At the AM05 level, AgRu3 in I4/mmm, No. 139 shows a heat of formation of 0.55 eV atom⁻¹.
According to r²SCAN, BP (boron monophosphide) in P-6m2, No. 187 has a heat of formation of 0.99 eV atom⁻¹. In the lab, BP (cubic, F-43m) shows a formation enthalpy of -29 kcal/mol (295 K, from violet phosphorus).
At the BLYP level, PbZnS2 in P-4m2, No. 115 shows a heat of formation of -0.64 eV atom⁻¹.
At the GGA-PBEsol level, NaAuTe in P63/mmc, No. 194 shows a heat of formation of -0.49 eV atom⁻¹.
According to r²SCAN, Heusler LiNi2Sn has a heat of formation of -0.24 eV atom⁻¹.
At the GGA-PBEsol level, TaTiRu2 in P4/mmm, No. 123 shows a heat of formation of -0.53 eV atom⁻¹.
According to GGA-PBE, AlB2-type NbB2 in P6/mmm has a heat of formation of -0.69 eV atom⁻¹. In experiments on NbB2 (P6/mmm), the formation enthalpy is -198 kJ/mol (298 K, calorimetry).
At the GGA-PBEsol level, TiGe3 in I4/mmm, No. 139 shows a heat of formation of -0.13 eV atom⁻¹.